{"compound": "silver magnesium gallium telluride (AgMgGaTe3)", "space_group": "P-4", "method": "HSE06+D3", "computed direct band gap [eV]": 1.62, "computed band gap including spin-orbit coupling [eV]": 1.37, "ρ_calc [g/cm^3]": 5.37, "E_hull (compound itself excluded from the hull) [meV/atom]": 41}
{"compound": "double perovskite Ca2NbO6Sc", "method": "HSE06 hybrid DFT", "computed direct band gap [eV]": 4.91, "computed band gap including spin-orbit coupling [eV]": 4.89}
{"compound": "Fr3Sb2Cl9", "space_group": "Pnma", "method": "HSE06 hybrid DFT", "computed direct band gap [eV]": 3.04}
{"compound": "HfLi2O6Te", "space_group": "R3", "experimental value": "band gap = 3.98 eV (powder)", "method": "HSE06 hybrid DFT", "computed direct band gap [eV]": 5.55, "computed band gap including spin-orbit coupling [eV]": 5.16}
{"compound": "strontium scandium oxide (Sr2Sc2O5)", "space_group": "C2/m", "method": "HSE06 hybrid DFT", "computed direct band gap [eV]": 5.29, "computed band gap including spin-orbit coupling [eV]": 5.26}
{"compound": "HgNa2SiTe4", "space_group": "I-4", "method": "HSE06 hybrid DFT", "computed direct band gap [eV]": 2.14, "computed band gap including spin-orbit coupling [eV]": 1.95}
{"compound": "CsCuHfTe3", "space_group": "Cmcm", "method": "HSE06 hybrid DFT", "computed direct band gap [eV]": 0.32, "computed band gap including spin-orbit coupling [eV]": 0.12}
{"compound": "AsGeSe", "space_group": "Pnna", "method": "HSE06 hybrid DFT", "computed direct band gap [eV]": 2.37, "computed band gap including spin-orbit coupling [eV]": 2.24}
{"compound": "chalcopyrite As2SiZn", "space_group": "I-42d", "experimental value": "smallest direct gap = 2.12 eV (chalcopyrite, 300 K, A transition, pseudodirect material)", "method": "HSE06 hybrid DFT", "computed direct band gap [eV]": 1.75}
{"compound": "bismuth ruthenium oxide (BiRuO5)", "space_group": "P1", "method": "HSE06 hybrid DFT", "computed direct band gap [eV]": 1.26}
{"compound": "O3Te", "space_group": "R-3c", "experimental value": "band gap = 3.25 eV (VF3-type rhombohedral (phase I, beta-O3Te), powder), density = 5.07 g/cm³", "method": "HSE06 hybrid DFT", "computed direct band gap [eV]": 3.02, "computed band gap including spin-orbit coupling [eV]": 3.02, "ρ_calc [g/cm^3]": 6.32, "E_hull (compound itself excluded from the hull) [meV/atom]": -15}
{"compound": "AgBi2ClS3", "space_group": "P21/m", "method": "HSE06 hybrid DFT", "computed direct band gap [eV]": 1.96, "computed band gap including spin-orbit coupling [eV]": 1.17}